SevenNet-l3i5 (machine-learned potential) predicts that CoNi2Pd (P2/m) has a bulk modulus K of 213 GPa. r2SCAN+rVV10 predicts that lead dichloride (P3m1) has a bulk modulus K of 19 GPa. Experimentally, PbCl2 (orthorhombic, Pnma) has a bulk modulus of 28.94 GPa (single crystal, 298 K, adiabatic, Hill average from single-crystal elastic constants, Brillouin scattering). GLLB-SC predicts that Li8SiGeO8 (Amm2) (+1.6% uniaxial strain along [010]) (remark: doubtful) has a hole eff. mass (directional harmonic avg.) of 3.014 m_e. MACE-MPA-0 (machine-learned potential) predicts that Mg2HfSiO6 (R3) has an isotropic shear modulus μ (Hill approximation) of 87.66 GPa, an aggregate Young's modulus Y (VRH) of 219.7 GPa, an elastic stiffness constant C11 of 319.2 GPa, an elastic stiffness constant C12 of 116.8 GPa, an elastic stiffness constant C13 of 63.50 GPa and an elastic stiffness constant C33 of 236.1 GPa. GW (G0W0@PBE) gives calcite-type gallium borate (R-3c) a calculated smallest direct gap of 6.070 eV. PBE predicts that rutile TiO2 (P42/mnm) has an isotropic shear modulus μ (Hill approximation) of 109.1 GPa, an aggregate Young's modulus Y (VRH) of 278.4 GPa, an elastic stiffness constant C11 of 258.0 GPa, an elastic stiffness constant C12 of 169.0 GPa and an elastic stiffness constant C13 of 146.9 GPa. Experiment gives TiO2 (P42/mnm) a shear modulus of 111.5 GPa (polycrystal, 298 K, density 4250 kg/m3, read from graph), a Young's modulus of 283 GPa (rutile, ceramic), a C11 of 269 GPa, a C12 of 177.96 GPa (rutile, single crystal, 298 K) and a C13 of 149 GPa (rutile, single crystal, 293 K). r2SCAN+D3(BJ) predicts that K2NaAsCl6 (Fm-3m) (at 2 GPa) has a V/N of 25.0 Å³ per atom. PBE gives rhombohedral barium titanium oxide a calculated E_g of 2.36 eV. When BaTiO3 (P4mm) is measured, the band gap is 3.3 eV (n-type). r2SCAN gives LiSbTi2S6 (R3) (+1.5% uniaxial strain along [0001]) a calculated smallest direct gap of 0.880 eV. WC predicts that BiSbAs2O10 (P-1) (remark: doubtful) has a hole eff. mass (directional harmonic avg.) of 2.765 m_e. PBE+D3(BJ) predicts that a sheet of GeSnTe4 has a vacuum work function of 4.27 eV. PET-MAD-S 1.6 (machine-learned potential) gives a 2D sheet of boron nitride (+2% biaxial strain in its plane) a lowest zone-center optical phonon frequency (negative if imaginary) of 709.6 1/cm.